Calculated properties

1. trigonal CsKSeS (P3m1): r²SCAN+rVV10 mean atomic volume 36.9 Å³/atom
2. monoclinic Ba5SrBi4 (C2/m): r²SCAN+rVV10 mean atomic volume 45.3 Å³/atom
3. LiNbFeGe (F-43m): r2SCAN meta-GGA mean atomic volume 12.6 Å³/atom
4. triclinic C3H7N5O6 (P-1): r²SCAN+rVV10 mean atomic volume 9.0 Å³/atom; vs expt.: volume = 9.56 Å³/atom (150 K, diffraction)
5. monoclinic La3Zn8Ga3 (C2/m): r2SCAN meta-GGA mean atomic volume 19.6 Å³/atom
6. orthorhombic BaCu4Se3 (Cmcm): r2SCAN meta-GGA mean atomic volume 20.0 Å³/atom
7. orthorhombic Pd5Au6Sn (Immm): r2SCAN meta-GGA mean atomic volume 16.7 Å³/atom
8. monoclinic Tl3CeMn2Se6 (C2/m): r²SCAN+rVV10 mean atomic volume 25.7 Å³/atom
9. elpasolite Cs2KGaF6: r2SCAN meta-GGA mean atomic volume 18.1 Å³/atom
10. rhombohedral CoAl2Se4 (R-3m): r²SCAN+rVV10 mean atomic volume 22.8 Å³/atom
11. orthorhombic Y2Pd2In (Cmmm): r2SCAN meta-GGA mean atomic volume 22.5 Å³/atom
12. orthorhombic GdY2Mg3ZnTl2 (Amm2): r2SCAN meta-GGA mean atomic volume 24.6 Å³/atom